compound	space group	case	functional	result	measured
Ca2PI	R-3m	-	hybrid DFT (HSE06)	calculated minimum vertical gap between the valence and conduction bands 2.74 eV; calculated E_g (with SOC) 2.38 eV	-
MnNiF₈	P4̄2₁m, tetragonal	-	r2SCAN+rVV10	formation energy per atom -2.09 eV per atom	-
ordered PtSn₀.₇₅Ge₀.₂₅	P6₃/mmc, hexagonal	-	DFT (r2SCAN)	formation energy per atom -0.53 eV per atom	-
K₁₁Pt₄H₄S₈O₂₄Br₂Cl₇	P1, triclinic	spin-restricted	DFT (r2SCAN)	ρ 3.28 g/cm³; energy of cohesion 3.92 eV per atom	-
Nd2O3	P-3m1	no spin	DFT (r2SCAN)	atomic volume 15.5 A^3/atom	Nd2O3 (P321): volume 15.35 Å³/atom (diffraction)
Al₃ReLu₂ (112̄0)	P6₃/mmc, hexagonal	-	DFT (r2SCAN)	specific surface energy 1.64 J m-2	-
Ga₃CuNd₂ (103)	Imm2, orthorhombic	-	DFT (PBEsol)	specific surface energy 1.28 J m-2	-
IrTi (001)	Cmcm, orthorhombic	-	DFT (r2SCAN)	WF 4.51 eV	-
Zr5In12Sn3	I4/m	-	DFT (LDA)	formation energy per atom -0.33 eV per atom	-
Al₂IrFe₂	I4/mmm, tetragonal	-	DFT (r2SCAN)	max. atomic moment 2.56 μB; J_s 0.86 T; unsigned degree of spin polarisation at E_F 53 %; energy advantage of parallel spin alignment over the best alternative arrangement 8 meV per magnetic atom	-
Ti4N5	I4/m	(130) surface	DFT (PBEsol)	specific surface energy 1.32 J m-2	-
AlPt₃Fe₂ (111)	P2/m, monoclinic	-	DFT (r2SCAN)	WF 4.84 eV	-